Calculated properties

C40 NbSi2 (P6422)
functional: PBEsol
lattice parameter a: 4.771 Å
c: 6.572 Å
mass per unit volume: 5.731 g cm⁻³
mean nearest-neighbour distance: 2.573 Å
separation of the closest pair of atoms: 2.558 Å
measured: a = 4.785, c = 6.576 Å (CrSi2 type (C40), X-ray diffraction), density = 5.69 g/cm³

ordered SnS1.8Se0.2 (Cm)
functional: PBE+D3(BJ)
lattice parameter a: 22.41 Å
b-axis length: 3.687 Å
c: 8.642 Å
mass per unit volume: 4.656 g cm⁻³
mean nearest-neighbour distance: 2.586 Å
angle between the a and c axes of the conventional cell: 106.2 °

CdZnSSe (R3m)
functional: r2SCAN
lattice parameter a: 4.044 Å
c: 40.59 Å

WSiGe (Pmmn), Al substituting for Ge, 1 in 8
functional: PBE
lattice parameter a: 3.279 Å
b-axis length: 8.077 Å
c: 6.580 Å
mean dopant–neighbour distance over the 10 closest atoms: 2.702 Å
ΔV_atom/V_atom: -0.168 %

TaNb5As3P3 (Cm), Si substituting for As (next to 4 Nb and 2 Ta), 16.7% Si
functional: PBEsol
lattice parameter a: 11.88 Å
b-axis length: 3.384 Å
c: 10.13 Å
mean dopant–neighbour distance over the 6 closest atoms: 2.586 Å
ΔV_atom/V_atom: -0.337 %

Pd2Ni2SiGe3 (Pm), manganese on the nickel site (next to 4 Ge, 4 Pd and 2 Si), +3% biaxial strain in the (001) plane (indexed on the ordered cell), 25% Mn doping
functional: PBEsol
lattice parameter a: 5.649 Å
b-axis length: 3.590 Å
c: 5.797 Å
mean dopant–neighbour distance over the 10 closest atoms: 2.651 Å
ΔV_atom/V_atom: 0.868 %

ordered Ga0.6Al0.4Sb (R3m)
functional: PBE
lattice parameter a: 4.402 Å
c: 53.84 Å
mass per unit volume: 4.809 g cm⁻³
mean nearest-neighbour distance: 2.693 Å
separation of the closest pair of atoms: 2.688 Å

YSc2AlN4 (P2/m)
functional: PBE
lattice parameter a: 5.561 Å
b-axis length: 3.208 Å
c: 5.601 Å
mass per unit volume: 4.632 g cm⁻³
mean nearest-neighbour distance: 2.229 Å
angle between the a and c axes of the conventional cell: 110.0 °

BiSbSe3 (R3m)
functional: PBE+D3(BJ)
lattice parameter a: 4.081 Å
c: 28.20 Å
mass per unit volume: 6.953 g cm⁻³
mean nearest-neighbour distance: 2.862 Å
average spacing between adjacent layers: 9.399 Å

B2 iron rhodium, iridium on the rhodium site, 1/16 substitution
functional: PBEsol
lattice parameter a: 2.965 Å
mean dopant–neighbour distance over the 8 closest atoms: 2.565 Å
ΔV_atom/V_atom: 0.215 %

CFTS (Fmm2), antimony on the tin site, 1/4 substitution
functional: PBEsol
lattice parameter a: 7.642 Å
b-axis length: 7.655 Å
c: 10.52 Å
mean dopant–neighbour distance over the 4 closest atoms: 2.560 Å
ΔV_atom/V_atom: 0.481 %

Co2NiCu3 (P-3m1), palladium on the cobalt site, with 25% palladium
functional: PBE
lattice parameter a: 2.562 Å
c: 12.54 Å
mean dopant–neighbour distance over the 12 closest atoms: 2.625 Å
ΔV_atom/V_atom: 4.110 %

NaLiTa2O6 (R3), Zr substituting for Ta (site 1 of 2), 1 in 8
functional: PBEsol
lattice parameter a: 5.364 Å
c: 13.83 Å
mean dopant–neighbour distance over the 6 closest atoms: 2.073 Å
ΔV_atom/V_atom: 1.412 %

Nb3B4 (Immm), chromium on the niobium site (12-fold site), 16.7% Cr doping, -2% biaxial strain in the (001) plane
functional: PBE
lattice parameter a: 3.085 Å
b-axis length: 3.241 Å
c: 14.05 Å
mean dopant–neighbour distance over the 12 closest atoms: 2.413 Å
ΔV_atom/V_atom: -1.503 %

wurtzite InN (P63mc), Cd substituting for In, 1 in 18
functional: PBEsol
lattice parameter a: 3.532 Å
c: 5.715 Å
mean dopant–neighbour distance over the 4 closest atoms: 2.231 Å
ΔV_atom/V_atom: 0.237 %

Bi3SbTe6 (Cm)
functional: PBE+D3(BJ)
lattice parameter a: 7.547 Å
b-axis length: 4.357 Å
c: 20.27 Å

marcasite-type copper diselenide
functional: PBEsol
lattice parameter a: 4.974 Å
b-axis length: 6.112 Å
c: 3.724 Å
mass per unit volume: 6.498 g cm⁻³
mean nearest-neighbour distance: 2.417 Å
separation of the closest pair of atoms: 2.363 Å
measured: a = 5.103, b = 6.292, c = 3.812 Å (diffraction, on the paper's own axes)

titanium monosilicide (Cmmm)
functional: PBEsol
lattice parameter a: 3.607 Å
b-axis length: 4.135 Å
c: 3.789 Å
mass per unit volume: 4.464 g cm⁻³
mean nearest-neighbour distance: 2.616 Å
separation of the closest pair of atoms: 2.616 Å
measured: TiSi (orthorhombic, Pnma): density = 4.24 g/cm³

SnGe3Si2N8 (Pm), bismuth on the germanium site (site 1 of 3), 1/6 substitution
functional: PBE
lattice parameter a: 8.209 Å
b-axis length: 3.152 Å
c: 8.155 Å
mean dopant–neighbour distance over the 4 closest atoms: 2.167 Å
ΔV_atom/V_atom: 3.587 %

Th2SiGe (Pmc21)
functional: r2SCAN
lattice parameter a: 4.275 Å
b-axis length: 5.944 Å
c: 7.917 Å
mass per unit volume: 9.323 g cm⁻³
mean nearest-neighbour distance: 2.938 Å
separation of the closest pair of atoms: 2.815 Å

InGaS2 (R3m), Sb substituting for S (next to 3 Ga), 12.5% Sb
functional: PBE+D3(BJ)
lattice parameter a: 3.823 Å
c: 23.17 Å
mean dopant–neighbour distance over the 3 closest atoms: 2.598 Å
ΔV_atom/V_atom: 3.402 %

gallium(II) sulfide (R-3m), chlorine on the sulfur site, +2.4% biaxial strain in the (0001) plane, 1/32 doping
functional: PBE+D3(BJ)
lattice parameter a: 3.703 Å
c: 22.67 Å
mean dopant–neighbour distance over the 3 closest atoms: 2.558 Å
ΔV_atom/V_atom: -0.193 %

ordered PdGe0.5Si0.5 (P2_1/m)
functional: PBE
lattice parameter a: 5.748 Å
b-axis length: 3.500 Å
c: 6.304 Å
mass per unit volume: 8.211 g cm⁻³
mean nearest-neighbour distance: 2.480 Å
angle between the a and c axes of the conventional cell: 90.03 °

Ta2Se8I (I422)
functional: PBEsol
lattice parameter a: 9.436 Å
c: 12.76 Å
mass per unit volume: 6.550 g cm⁻³
mean nearest-neighbour distance: 2.527 Å
mean separation ⟨d⟩ between tantalum and its 8 closest neighbors: 2.647 Å
measured: a = 9.531, c = 12.824 Å (tetragonal, X-ray diffraction)